First-principles data

Formula & Space group & Case & Functional & Remark & Result & expt. \\
\hline
Ni$_{7}$Au & Fm-3m & - & DFT (r2SCAN) & - & spin polarization near the Fermi level -76.98 %; largest atomic spin magnetic moment 0.854 Bohr magnetons & - \\
Cu3Nb2O8 & P-1 & - & DFT-PBEsol & not the ground state & spin polarization near the Fermi level -8.52 %; largest atomic spin magnetic moment 0.541 Bohr magnetons & ordered moment 0.69 μB (triclinic, polar helicoidal magnetic phase, powder, for Cu, 1.6 K) \\
V$_{6}$CuAu & Pm-3 & - & DFT (r2SCAN) & - & spin polarization near the Fermi level 32.37 %; largest atomic spin magnetic moment 0.375 Bohr magnetons & - \\
Y$_{2}$MoNbSi$_{2}$ & P-4m2 & - & r2SCAN+D3(BJ)-ATM & - & spin polarization near the Fermi level -26.84 %; largest atomic spin magnetic moment 0.254 Bohr magnetons & - \\
Ag$_{4}$Ni & C2/m & - & DFT-PBEsol & doubtful & spin polarization near the Fermi level -6.66 %; largest atomic spin magnetic moment 0.076 Bohr magnetons & - \\
MnPd7 & Fm-3m & - & hybrid DFT (HSE06) & not the ground state; doubtful & spin polarization near the Fermi level -71.68 % & - \\
CoCu$_{2}$In$_{2}$ & P3m1 & at 4 gigapascals & DFT (r2SCAN) & doubtful & spin polarization near the Fermi level -32.70 %; largest atomic spin magnetic moment 1.482 Bohr magnetons & - \\
RuCd$_{2}$ & P4/mmm & - & DFT (r2SCAN) & doubtful & spin polarization near the Fermi level 33.58 % & - \\